Within HISS, the (100) facet of Gd1 Pd2 Si1 (Pnma, no. 62) (3.7 Å slab) (remark: doubtful: it includes the strain energy of another functional's geometry) is found to have a surface energy per unit area of 1.63 J/m². behoite (BeH2O2) was studied in HSE, where its cell parameter a equals 4.523 Å, its b lattice parameter equals 4.651 Å and its c equals 6.967 Å. In the lab, BeH2O2 (P212121) shows a = 4.534, b = 4.625, c = 7.038 Å (diffraction, on the paper's own axes).